First-principles data

## tetragonal CsAuBr3 perovskite, (100) surface plane, 11.5 Å thick
HSE06@PBE results
calculated band-gap energy: 1.61 eV
experimental value: bulk CsAuBr3 (I4/mmm): band gap 1.6 eV (optical measurement)

## Fr2Na3I5 in C2/m, No. 12, (010) surface plane, 7.4 Å thick
DFT-PBEsol results
valence band maximum below the vacuum level: 4.98 eV

## CoPtNi6 in P-6m2, neutral Ni vacancy (site 2 of 2), 24-atom cell, from the pure elements
DFT-r2SCAN results
defect formation energy: 1.22 eV

## Tl2RuCl2Br4 in C2/m, No. 12, (001) surface plane, 11.7 Å thick
HISS results
calculated band-gap energy: 1.99 eV

## ZrV2SnSe8 in C2, No. 5
vdW-DF-cx results
magnetic moment: 0.17 μB per atom

## In2CoNiSb2 in R3m, No. 160
HSE12 results
calculated band-gap energy: 0.00 eV

## Ag2HgSiSe4 in I-42m, (100) surface, 11.7 Å film
DFT-HSE06 results
calculated lowest direct band-gap energy E_dir: 1.640 eV

## K4Ag2Au2Se3S in Imm2, No. 44
DFT-HSE06 results
energy of mixing ΔE_mix (reference states: K2AgAuS2 and K2AgAuSe2, both in space group P-6m2): 0.827 meV atom⁻¹

## BaCaZn in P4/nmm, No. 129, (110) surface plane, 8.1 Å thick
DFT-r2SCAN results
E_surf: 0.47 J/m2

## SrAuP in I41md, (100) surface, 4.3 Å film
DFT-PBEsol results
valence band maximum below the vacuum level: 2.10 eV

## Y4Lu4C3N in C2/m, No. 12
r2SCAN+SOC results
DOS within ~0.4 eV of EF: 0.603 states/eV per atom

## TaW2MoSe8 in Cm, No. 8, Te_Se (site 8 of 8), dopant: Te, 12.5%
DFT (LDA) results
DOS within ~0.4 eV of EF: 0.298 states/eV per atom

## BeCd4Te5 in I-4, No. 82
DD-RSH-CAM results
calculated width of the largest electronic gap close to EF: 2.201 eV
calculated occupied-unoccupied gap: 2.201 eV

## CaPd2InGa in P4/nmm, No. 129, (100) surface plane, 8.7 Å thick
HSEsol results
work function φ: 3.87 eV

## MgZr6Sn in P-6m2, No. 187, Ga_Sn, 1 of 6 replaced
DFT-r2SCAN results
DOS within ~0.4 eV of EF: 0.874 states/eV per atom

## ZrNi5Al4 in P4/mmm, (110) surface, 8.2 Å film
DFT-HSE06 results
work function φ: 4.39 eV

## NbIrCu4 in F-43m, No. 216
rMS-RPBEl results
DOS within ~0.4 eV of EF: 0.348 states/eV per atom

## Ca2Ag, (10-10) film, about 7 Å thick, with Sr for the outermost Ca
SCAN+rVV10 results
calculated band-gap energy: 0.00 eV

## MgCu2 in P63/mmc, No. 194, Ag_Mg, 1 of 12 replaced
DFT-PBEsol results
DOS within ~0.4 eV of EF: 0.369 states/eV per atom

## MgAs2P2 in P21/c, No. 14
r2SCANh results
median energy of optical transitions: 4.924 eV

## Cd5Zn3S3Se5 in P3m1, P substituting for S (site 1 of 3), 1 in 9
PET-OMat-S (machine-learned potential) results
ΔE_sub: 1.50 eV

## HgZn4STe4 in Imm2, No. 44
DFT-PBEsol results
speed of sound (shear waves, polycrystal): 1.933 km s⁻¹
Debye temperature (elastic): 213.9 K

## In3Ga3PSb5 in Pmm2, No. 25, P_Sb[0] (site 1 of 3), relative to the pure elements, supercell of 24 atoms
DFT-HSE06 results
remark: doubtful: it includes the strain energy of another functional's geometry
defect formation energy: -0.15 eV

## CuInHfSe4 in Imma, No. 74, Mn_Cu, 1 of 4 replaced
DFT-HSE06 results
remark: doubtful: it includes the strain energy of another functional's geometry
ΔE_sub: -0.61 eV